DFT results

According to r2SCAN+rVV10, FePt2Zn (space group P4/mmm) has a near-Fermi-level density of states (DOS, window half-width ≈ 0.2 eV) of 0.397 states/eV per atom, a mean magnitude of the group velocity on the Fermi surface of 6.591 10⁵ m/s, a near-EF spin polarization of -42.00 % and a largest atomic spin magnetic moment of 3.362 μ_B.
At the optB88-vdW level, Cd2Ag3 (space group Immm) shows a near-Fermi-level density of states (DOS, window half-width ≈ 0.2 eV) of 0.275 states/eV per atom.
At the optB88-vdW level, HgCu4 (space group I4/m) (-2% uniaxial strain along [110]) shows a near-Fermi-level density of states (DOS, window half-width ≈ 0.2 eV) of 0.273 states/eV per atom.
According to rev-vdW-DF2, ScNiSi (space group P-62m) (constrained to the ScNiAl lattice) has a near-Fermi-level density of states (DOS, window half-width ≈ 0.2 eV) of 0.410 states/eV per atom.
According to DFT-r2SCAN, VMoSe3Te (space group P3m1) has a near-Fermi-level density of states (DOS, window half-width ≈ 0.2 eV) of 0.138 states/eV per atom, a near-EF spin polarization of 30.17 % and a largest atomic spin magnetic moment of 1.133 μ_B.
At the DFT-r2SCAN level, ScMnPt2 (space group I4/mmm) shows a near-Fermi-level density of states (DOS, window half-width ≈ 0.2 eV) of 0.334 states/eV per atom, a mean magnitude of the group velocity on the Fermi surface of 6.272 10⁵ m/s, a near-EF spin polarization of -20.30 % and a largest atomic spin magnetic moment of 4.233 μ_B.
According to AM05, CoSn (space group P21/m) (on the lattice of AuSn) has a near-Fermi-level density of states (DOS, window half-width ≈ 0.2 eV) of 1.187 states/eV per atom, a mean magnitude of the group velocity on the Fermi surface of 2.621 10⁵ m/s, a near-EF spin polarization of -58.07 % and a largest atomic spin magnetic moment of 1.539 μ_B.
At the DFT-r2SCAN level, In3O4I (space group P4/mmm) (constrained to the Bi3O4I lattice) shows a near-Fermi-level density of states (DOS, window half-width ≈ 0.2 eV) of 0.113 states/eV per atom.
According to PBEsol+SOC, FePt (space group Amm2) has a near-Fermi-level density of states (DOS, window half-width ≈ 0.2 eV) of 0.868 states/eV per atom, a largest atomic spin magnetic moment of 2.920 μ_B and a maximum absolute local orbital moment of 0.093 μ_B. Experiment gives FePt (P4/mmm) an ordered moment of 2.8 μB (for Fe).
At the DFT-r2SCAN level, Ga2PN (space group P4/mmm) shows a near-Fermi-level density of states (DOS, window half-width ≈ 0.2 eV) of 0.397 states/eV per atom and a mean magnitude of the group velocity on the Fermi surface of 5.365 10⁵ m/s.
According to TM, CdSn2As2 (space group R-3m) (shear strain of +3% between the [11-20] and [1-100] directions) has a near-Fermi-level density of states (DOS, window half-width ≈ 0.2 eV) of 0.290 states/eV per atom.
According to TPSS, TaRu3Si2 (space group P4/mmm) has a near-Fermi-level density of states (DOS, window half-width ≈ 0.2 eV) of 0.543 states/eV per atom.
At the revTPSS level, Ta2BP (space group P63/mmc) shows a near-Fermi-level density of states (DOS, window half-width ≈ 0.2 eV) of 0.217 states/eV per atom.
According to r2SCAN+rVV10, α-elemental tin (+2.4% (001) biaxial strain, out-of-plane dimension fixed) has a near-Fermi-level density of states (DOS, window half-width ≈ 0.2 eV) of 0.048 states/eV per atom, an energy relative to the unstrained structure of 11.40 meV/atom and a half-trace of the in-plane stress tensor (compression negative) of 2.172 GPa.
According to DFT (LDA), SbRh3 (space group Pm-3m) ((001) plane strained biaxially by +1.2%) has a near-Fermi-level density of states (DOS, window half-width ≈ 0.2 eV) of 0.618 states/eV per atom, a mean magnitude of the group velocity on the Fermi surface of 3.206 10⁵ m/s, an energy relative to the unstrained structure of 4.439 meV/atom and a half-trace of the in-plane stress tensor (compression negative) of 3.852 GPa.
According to DFT-HSE06, MgAgZn2 (space group P4/mmm) has a near-Fermi-level density of states (DOS, window half-width ≈ 0.2 eV) of 0.273 states/eV per atom and a mean magnitude of the group velocity on the Fermi surface of 12.58 10⁵ m/s.
At the DFT-HSE06 level, Co4Mn3Fe (space group Im-3m) shows a near-Fermi-level density of states (DOS, window half-width ≈ 0.2 eV) of 0.443 states/eV per atom, a near-EF spin polarization of -56.20 % and a largest atomic spin magnetic moment of 3.886 μ_B.
At the DFT-HSE06 level, SrPdAuAg (space group I-4m2) (on the lattice of CaPdAuAg) shows a near-Fermi-level density of states (DOS, window half-width ≈ 0.2 eV) of 0.203 states/eV per atom and a mean magnitude of the group velocity on the Fermi surface of 10.08 10⁵ m/s.
According to WC, Lu2ZrInO (space group P4/mmm) has a near-Fermi-level density of states (DOS, window half-width ≈ 0.2 eV) of 0.648 states/eV per atom.
At the mBEEF level, RuRh2Pt (space group P4/mmm) shows a near-Fermi-level density of states (DOS, window half-width ≈ 0.2 eV) of 0.909 states/eV per atom and a mean magnitude of the group velocity on the Fermi surface of 5.388 10⁵ m/s.
According to DFT-PBEsol, rock-salt ScSe (space group Fm-3m) (+2% biaxial strain in the (001) plane) has a near-Fermi-level density of states (DOS, window half-width ≈ 0.2 eV) of 0.627 states/eV per atom, a mean magnitude of the group velocity on the Fermi surface of 6.371 10⁵ m/s, an energy relative to the unstrained structure of 11.37 meV/atom and a half-trace of the in-plane stress tensor (compression negative) of 4.332 GPa.
At the DFT-r2SCAN level, BaPdLi2 (space group R-3m) shows a near-Fermi-level density of states (DOS, window half-width ≈ 0.2 eV) of 0.585 states/eV per atom, a mean magnitude of the group velocity on the Fermi surface of 3.515 10⁵ m/s, an orientationally averaged unscreened plasma frequency of 3.068 eV, an in-plane Drude plasma frequency of 2.882 eV, a Drude ħω_p (c-axis component) of 3.410 eV and a ρ × λ (directional average) of 23.87 10⁻¹⁶ Ω m².
At the DFT-r2SCAN level, Hg2GePbBi4 (space group I-4) shows a near-Fermi-level density of states (DOS, window half-width ≈ 0.2 eV) of 0.200 states/eV per atom.
According to r2SCAN+rVV10, TlCoF6 (space group R-3) (remark: doubtful: the run may have ended in a false, metastable or unconverged electronic or spin state) has a near-Fermi-level density of states (DOS, window half-width ≈ 0.2 eV) of 0.581 states/eV per atom and a near-EF spin polarization of -100 %.